Computed values

1. InHCl2 (space group R-3m): DFT (PBEsol) calculated direct gap E_g,dir 3.371 eV
2. Sc2InAlN4 (space group P2/m, No. 10), +2.4% uniaxial strain parallel to [100]: HSE06 hybrid DFT calculated direct gap E_g,dir 2.755 eV
3. Ga2Te3 (space group R-3m, No. 166), at the lattice parameters of In2Te3: rVV10 density of states within about 0.2 eV of the Fermi energy 0.527 states/eV per atom
4. Na3BiSe4 (space group Cmmm, No. 65): DFT (PBEsol) (remark: doubtful) density of states within about 0.2 eV of the Fermi energy 0.407 states/eV per atom
5. TaRh (space group P2_1/m, No. 11): DFT (PBEsol) density of states within about 0.2 eV of the Fermi energy 0.680 states/eV per atom, ⟨v_F⟩ 4.571 10⁵ m/s, Hill shear modulus 87.17 GPa, Young's modulus (Voigt–Reuss–Hill average) 234.4 GPa, direction-averaged Drude plasma frequency 5.453 eV, directionally averaged resistivity–mean free path product 9.195 10⁻¹⁶ Ω m²
6. HgZn4S4Se (space group R3m, No. 160): HSE06 hybrid DFT calculated electronic band gap 1.14 eV
7. ordered Mg0.75Cd0.25Se (space group P-43m, No. 215): r²SCAN+rVV10 ΔH_mix relative to MgSe (F-43m) and CdSe (F-43m) 0.838 meV atom⁻¹
8. Cu2CdSnTe3S (space group Cm, No. 8): WC (remark: doubtful: it includes the strain energy of another functional's geometry) ΔH_mix relative to Cu2CdSnTe4 (I-42m) and Cu2CdSnS4 (I-42m) 16.85 meV atom⁻¹
9. SnO2 (space group Ibam, No. 72): vdW-DF-cx calculated direct gap E_g,dir 1.033 eV [observed: SnO2 (tetragonal, P42/mnm): band gap = 3.6 eV]
10. GeSe2 (space group C222, No. 21): DFT-LDA density of states within about 0.2 eV of the Fermi energy 0.202 states/eV per atom, ⟨v_F⟩ 2.401 10⁵ m/s
11. GaTaO4 (space group Cmmm), +3% uniaxial strain along [100]: rSCAN strain energy E_s 16.06 meV atom⁻¹, uniaxial tensile stress (negative in compression) 15.96 GPa
12. ordered Cd0.5Zn0.5Te (space group R3m, No. 160): vdW-DF-C09 E_form -0.26 eV/atom
13. Ta2NiPdAl2 (space group C2/m, No. 12): EAM (force field) (remark: doubtful: it relaxed to a cell whose proportions differ from the given one's by over 8%) min. optical phonon freq. at Γ (imag. as negative) -57.49 cm^-1
14. Li2Ga2STe3 (space group C2, No. 5): DD-r²SCANH calculated direct gap E_g,dir 3.156 eV
15. Al5InAs6 (space group P-31m, No. 162): DFT (PBEsol) calculated electronic band gap 0.00 eV
16. CaRuO4 (space group I4_1/a, No. 88): r²SCAN+rVV10 maximum spin magnetic moment on a single atom 0.905 μB
17. Nb2ZnCl6 (space group C2/m, No. 12): DFT-LDA density of states within about 0.2 eV of the Fermi energy 0.286 states/eV per atom
18. TaZnAl2 (space group P4/mmm): PET-OMAD-S (machine-learned potential) min. optical phonon freq. at Γ (imag. as negative) 127.6 cm^-1
19. Sr2OIBr (space group Ima2, No. 46), +1.5% biaxial strain parallel to (100): r2SCAN meta-GGA (remark: without LO-TO splitting) ω_max(Γ) 474 cm^-1
20. PbCl2 (space group P2_1/m, No. 11): DFT (PBEsol) V/N 28.8 Å³ per atom [observed: PbCl2 (Pnma): volume = 25.91 Å³/atom (diffraction)]
21. ordered Hf0.75Zr1.25Al (space group Cm, No. 8): r2SCAN meta-GGA E_form -0.25 eV/atom
22. BaNbP2O8 (space group C2/m, No. 12): TM (remark: doubtful: a missing or small moment may come from starting with too little spin, or none) calculated electronic band gap 0.00 eV
23. YTiAu2Ge2 (space group P3m1, No. 156): MACE-MPA-0 (machine-learned potential) E_form -0.56 eV/atom
24. CuAl3As2S2 (space group P-4m2, No. 115): MACE-MPA-0 (machine-learned potential) min. optical phonon freq. at Γ (imag. as negative) 66.87 cm^-1
25. ScAgAu (space group I4mm): r2SCAN meta-GGA E_form -0.63 eV/atom
26. ordered AlAs0.4Sb0.6 (space group I-4m2, No. 119): DFT-LDA calculated direct gap E_g,dir 1.126 eV
27. Al2TeSe4 (space group I4/m): SOGGA bulk elastic modulus 28 GPa
28. NiCu4 (space group I4/m, No. 87), -1.2% biaxial strain parallel to (001): optPBE-vdW density of states within about 0.2 eV of the Fermi energy 0.434 states/eV per atom, strain energy E_s 1.555 meV atom⁻¹, average in-plane stress (tensile positive) -1.823 GPa
29. RuRhInSn (space group F-43m): r²SCAN+rVV10 E_form -0.27 eV/atom
30. HfAg5 (space group P4/mmm, No. 123): HSE06 hybrid DFT V/N 18.4 Å³ per atom
31. YAgSSe (space group P21): HSE06 hybrid DFT calculated direct gap E_g,dir 1.936 eV, hole conductivity effective mass (directional harmonic mean) 0.514 m₀
32. ScTiP2 (space group R-3m, No. 166), pressure: 10 GPa: r²SCAN+D3(BJ) density of states within about 0.2 eV of the Fermi energy 0.451 states/eV per atom, ⟨v_F⟩ 4.937 10⁵ m/s